{"compound": "orthorhombic Rb2Pt3Se4", "space_group": "Fmmm", "system": "K substituting for Rb, 1 in 8", "method": "PBEsol", "substitution energy [eV]": 0.1}
{"compound": "SrH4N2", "space_group": "Fddd", "system": "Lu substituting for Sr, 1 in 4", "method": "LAK", "remark": "doubtful", "net spin moment of the cell [μB]": 0.225, "largest spin moment on one atom [μB]": 0.008}
{"compound": "CuSe2", "space_group": "P63/mmc", "experiment": "CuSe2 (Pnnm): volume 20.40 Å³/atom (diffraction)", "method": "PBEsol", "volume [Å³ per atom]": 20}
{"compound": "tetragonal La4Cu4O4SSe3", "space_group": "P4mm", "system": "neutral O vacancy, 32-atom cell", "method": "evGW@r2SCAN", "calculated gap between filled and empty levels [eV]": 2.210}